indium(III) sulfide (No. 164); optB86b-vdW; volume: 24 Å³/atom; vs experiment: In2S3 (R-3c): volume = 21.83 Å³/atom (diffraction)
Na4PdF2 (I4/mmm); r²SCAN; net magnetic moment: 0.0 μB/atom
WPtIn4 (No. 22); HSE06; theoretical band gap: 0.5 eV
KBi(CO3)2 (No. 148); DD-r²SCANH with spin-orbit coupling; theoretical band gap: 6.0 eV